We ran DFT-LDA on ZnHgTe2 in P3m1 and found that its V/N is 31 Å^3/atom. When Mo₆C₅ in C2/m is calculated with GGA-PBEsol, the V/N is 11 Å^3/atom. When ordered Ge₁.₅Si₁.₅N₄ in Cc is calculated with MACE-MPA-0 (machine-learned potential), the V/N is 12 Å^3/atom. When unstrained NaCuO (I4/mmm) is measured, the volume is 15.27 Å³/atom (diffraction). We ran GGA-PBE on NaCuO in I4/mmm (biaxially strained by -4.5% in the (100) plane) and found that its V/N is 15 Å^3/atom. We ran optB88-vdW on tantalum monophosphide (TaP) in I4₁md and found that its V/N is 16 Å^3/atom. When SnSi4C5 in P3m1 (+1.6% biaxial strain in the (0001) plane) is calculated with GGA-PBEsol, the V/N is 12 Å^3/atom. When Ti₂WSi₂Ge₄ in C2 (+1.6% strain applied along the [010] axis) is calculated with GGA-PBEsol, the V/N is 15 Å^3/atom. In experiments on AlSb (F-43m), the volume is 28.86 Å³/atom (diffraction). We ran r²SCAN on wurtzite aluminium antimonide in P6₃mc and found that its V/N is 30 Å^3/atom. When ordered Cd₀.₅Hg₀.₅Se₀.₅Te₀.₅ in Pmm2 is calculated with GGA-PBE, the V/N is 33 Å^3/atom. When ordered In₀.₇₅Al₀.₂₅N in Pc (biaxially strained by -1% in the (001) plane) is calculated with GFN1-xTB (tight binding), the V/N is 16 Å^3/atom. We ran GFN1-xTB (tight binding) on Ga₂Al₅As₇ in C2 (biaxially strained by -1.5% in the (100) plane) and found that its V/N is 22 Å^3/atom. When cubic hafnium monoboride is calculated with GGA-PBE, the V/N is 14 Å^3/atom. We ran PBEsol+D3(BJ) on AlBN₂ in P3m1 (-3% strain applied along the [112̄0] axis) and found that its V/N is 8 Å^3/atom. We ran PET-OMAD-S (machine-learned potential) on Ba3SrSi8 in Cmmm and found that its V/N is 24 Å^3/atom. We ran GGA-PBE on TiNi₄As₂ in P4₂/mnm (+1.5% strain applied along the [110] axis) and found that its V/N is 13 Å^3/atom. When Hg₂PF in R3m is calculated with PBE+D3(BJ), the V/N is 24 Å^3/atom. When MgCo6Ge2Si4 in P6/mmm is calculated with GGA-PBE, the V/N is 12 Å^3/atom. When VW₂NbS₈ in P3m1 (biaxially strained by +1.5% in the (0001) plane) is calculated with PBE+D3(BJ), the V/N is 18 Å^3/atom. Measurements on Tl (P63/mmc) at ambient pressure find a volume of 28.04 Å³/atom (5 K, diffraction). We ran GGA-PBE on Tl in P63/mmc (at 4.5 GPa) and found that its V/N is 28 Å^3/atom. We ran r2SCAN+D4 on Cd2Zn3Se4Te in Imm2 and found that its V/N is 26 Å^3/atom. Experiment gives Ni (Fm-3m) a volume of 10.94 Å³/atom (293 K, diffraction). We ran r²SCAN on hcp nickel in P6₃/mmc and found that its V/N is 11 Å^3/atom. When Li₄Co₃TeO₈ in R3̄m is calculated with PBE+U, the V/N is 10 Å^3/atom. Measurements on unstrained MnTe (Fm-3m) find a volume of 26.73 Å³/atom (diffraction). We ran MACE-MPA-0 (machine-learned potential) on manganese(II) telluride (MnTe) in P6₃/mmc (biaxially strained by +2.4% in the (0001) plane) and found that its V/N is 24 Å^3/atom. When AgZnAs in F4̄3m is calculated with GGA-PBEsol, the V/N is 19 Å^3/atom. We ran GGA-PBEsol on ordered Cd₀.₂₅Zn₀.₇₅O in R3m (biaxially strained by +1.5% in the (0001) plane) and found that its V/N is 13 Å^3/atom. Experimentally, unstrained RbBe2BO3F2 (R32) has a volume of 12.53 Å³/atom (293 K, diffraction). When RbBe2BO3F2 in R32 (-2.4% biaxial strain in the (0001) plane) is calculated with PET-OMat-S+D3(BJ) (machine-learned potential), the V/N is 12 Å^3/atom. We ran GGA-PBEsol on InSc5N6 in Cm and found that its V/N is 13 Å^3/atom. When ordered Ba₀.₅Ca₀.₅TiO₃ in Amm2 is calculated with revPBE, the V/N is 14 Å^3/atom. Experiment gives CdTe (F-43m) at ambient pressure a volume of 34.01 Å³/atom (diffraction). When cubic cadmium(II) telluride (at 1 GPa) is calculated with GGA-PBE, the V/N is 35 Å^3/atom. We ran GGA-PBE on FeB-type titanium monosilicide in Pnma (-3.6% strain applied along the [010] axis) and found that its V/N is 15 Å^3/atom. When PbSiS₄ in I4̄ (at 6 GPa) is calculated with rev-vdW-DF2, the V/N is 22 Å^3/atom. When TaMo₂Cu₂Al₆ in Cm (biaxially strained by +0.8% in the (001) plane) is calculated with GGA-PBE, the V/N is 15 Å^3/atom.